crystal & space group & system & functional & remark & result & expt. \\
\hline
LuTa$_8$Ru intermetallic & P4/nmm & - & r²SCAN & - & volume per atom 18.5 Å³/atom & - \\
WS$_2$–5% MoS$_2$ solid solution with 10^20.46 cm⁻³ Nb doping, grown at 900 °C (anion share 0.85) & - & - & VASP (PBEsol) & an upper limit & log₁₀(compensating charge density/cm⁻³) 12 & - \\
MgAu$_9$ intermetallic & P2/m & (11$\bar{2}$) surface plane & r²SCAN & - & surface energy σ 0.84 J/m2 & - \\
crystal of GaP strained to +0.5% and doped with 1×10¹³ magnesium atoms per cubic centimeter & - & - & VASP (PBEsol) & the next with an even envelope & energy gap to the next level 26.2 meV & - \\
AlGeN$_4$Ta & P2$_1$/m & ISPIN = 1 & r2SCAN+rVV10 & - & formation energy from the elements -0.96 eV per atom & - \\
Cl$_6$Rb$_2$Si & Fm$\bar{3}$m & - & r2SCAN+rVV10 & - & electron effective mass for density of states calculations 0.55 m_0; electron effective mass in the lightest direction 0.57 m_0; effective electron mass m$_n$* in the direction of largest mass 0.57 m_0; energy separation to the next conduction band at the CBM 3.14 eV; hole DOS mass 7.64 m_0; hole effective mass in the lightest direction 2.12 m_0 & - \\
radium beryllium oxide (RaBe$_2$O$_3$) & R3 & - & HSE & - & calculated smallest direct gap 4.85 eV & - \\
rubidium lutetium sulfide (RbLuS$_2$) & R$\bar{3}$m & - & r2SCAN+rVV10 & - & magnetic moment per atom 0.00 μB/atom & - \\
Bi2O2S & Pnnm & - & r2SCAN+D4 & - & formation energy from the elements -1.10 eV per atom & - \\
B-doped Si with a doping level of 10^19.15 cm⁻³ and a growth temperature of 1200 °C & - & - & VASP (PBEsol) & - & log10 hole carrier concentration (cm-3) 19.15; acceptor ionisation energy 0.0263 eV; log₁₀ of the solubility C$_{sol}$ in cm⁻³ 20.22; supersaturation expressed as a chemical potential difference -0.360 eV & - \\
Zr3Al3C5 & R3m & interstitial He & r²SCAN & - & binding energy E$_b$ of one inserted He atom -2.26 eV; V(host + one He atom) − V(host) 3.5 Å³; change in total magnetization of the cell upon insertion of one He atom 0.00 Bohr magnetons & - \\
Ag2MgBr4 & Fd-3m & - & GGA-PBEsol & - & theoretical density 4.99 g/cm3 & - \\
Sr3YRhO6 & R-3c & - & r²SCAN & - & formation energy from the elements -2.82 eV per atom & - \\
TiTeS & P3m1 & - & rev-vdW-DF2 & - & barrier height for layer gliding 0.79 meV/Å^2; interlayer sliding barrier (at the harder gap if there are two) 1.40 meV/Å^2 & - \\
Al$_2$Ca$_3$O$_{12}$Si$_3$ & Ia$\bar{3}$d & - & HSE06+D3 & - & volume per atom 10.1 Å³/atom & volume 10.38 Å³/atom (205 K, diffraction) \\
cation-first AlIn$_3$As$_4$/GaSb interface with GaSb under −0.5% strain & - & - & GGA-PBEsol & - & magnitude of the barrier-layer strain ε$_b$ 1.63 % & - \\